First-principles data

antifluorite K2O in Fm-3m by r2SCANh → calculated minimum direct band gap 3.51 eV
L12 FePd<sub>3</sub> by GGA-PBEsol → volume 14.0 Å³ per atom
Na<sub>2</sub>Ti<sub>2</sub>Sb<sub>2</sub>O in I4/mmm, no. 139 by r²SCAN → spin moment at the Ti site 0.54 Bohr magnetons
monazite-type strontium selenate by PBE+D3 → ΔH<sub>f</sub> -1.76 eV/atom; vs expt.: formation enthalpy = -1143 kJ/mol (298 K)
MgCu2-type HfMo<sub>2</sub> by GGA-PBEsol → ΔH<sub>f</sub> -0.16 eV/atom; vs expt.: formation enthalpy = -19.2 kJ/mol (powder, high-temperature direct synthesis calorimetry)
matlockite-type bismuthyl bromide by revPBE+D3 → unit cell dimension a 3.939 Å, c-axis length 7.952 Å; vs expt.: a = 3.92, c = 8.09 Å (PbFCl type)
ErPdSb in F-43m, no. 216 by SCAN → ΔH<sub>f</sub> -1.28 eV/atom
MgTa2O6 in P42/mnm by r2SCAN+rVV10 → static dielectric constant ε<sub>0</sub> 30.3; vs expt.: static permittivity = 28 (powder, microwave dielectric measurement)
antifluorite dilithium telluride by r2SCAN, corrected for spin-orbit coupling → ΔH<sub>f</sub> -1.19 eV/atom; vs expt.: formation enthalpy = -355.64 kJ/mol (298.15 K)
yttrium(III) chloride in C2/m, no. 12 by revPBE (remark: it relaxed far from the starting structure) → unit cell dimension a 7.086 Å, unit-cell parameter b 12.272 Å, c-axis length 8.353 Å, unit-cell angle β 106.83 °; vs expt.: a = 6.92, b = 11.94, c = 6.44 Å (diffraction, on the paper's own axes)
cubic trivanadium silicide by vdW-DF-cx → elastic constant C<sub>33</sub> 246 GPa, elastic constant C<sub>44</sub> 70.6 GPa, elastic constant C<sub>66</sub> 70.6 GPa; vs expt.: C44 = 80.99 GPa (A15, single crystal, 298 K)
pentaniobium trisilicide in I4/mcm, no. 140 by MACE-MPA-0 (a learned potential that was trained on PBE), at its own relaxed structure and not DFT's → volume 16.1 Å³ per atom; vs expt.: volume = 16.03 Å³/atom (diffraction)
Li2GeO3 in Cmc21 by PBE0 (remark: without LO-TO splitting) → highest optical phonon frequency at Γ 821 1/cm
thallium gallium ditelluride in I4/mcm, no. 140 by vdW-DF2 → calculated band gap E<sub>g</sub> 0.58 eV; vs expt.: band gap = 0.84 eV (thermal gap from electrical transport)
monoclinic TaNi<sub>3</sub> by HSE → volume 11.9 Å³ per atom; vs expt.: TaNi3 (Pmmn): volume = 12.22 Å³/atom (diffraction)
filled skutterudite LaOs<sub>4</sub>Sb<sub>12</sub> by r²SCAN → longitudinal velocity of sound 4.50 km/s, transverse sound velocity v<sub>t</sub> 2.55 km/s, Debye temperature θ<sub>D</sub> 290 K; vs expt.: Debye temperature = 270 K (single crystal, calorimetric, relaxation calorimetry)
hexagonal Mn<sub>3</sub>Ge by revPBE → volume 12.4 Å³ per atom
tetragonal CeCu2Si2 in I4/mmm, #139 by AM05 → ΔH<sub>f</sub> -0.62 eV/atom
Ti<sub>2</sub>Ga in P6<sub>3</sub>/mmc, no. 194 by OFR2 → unit cell dimension a 4.480 Å, c-axis length 5.424 Å; vs expt.: a = 4.514 Å (B8_2 (Ni2In type))
monoclinic AsSe2Tl in P21/c, #14 by r2SCAN+rVV10 → cohesive energy per atom 2.99 eV/atom
Ba<sub>3</sub>Er<sub>2</sub>P<sub>4</sub>S<sub>16</sub> in Pbcn, no. 60, on the r2SCAN structure by HISS (remark: 4f levels left out) → calculated band gap E<sub>g</sub> 3.87 eV
PrH2 in Fm-3m by HSEsol → unit cell dimension a 5.506 Å; vs expt.: a = 5.517 Å (fcc)
manganese(II) tungstate in P2/c, no. 13 by PBE0 (remark: the highest of several in any direction) → longitudinal optical phonon frequency at the Γ point 915 1/cm
Ba2YCu4O8 in Cmmm by vdW-DF3-opt2 → net spin moment 0.00 μB/atom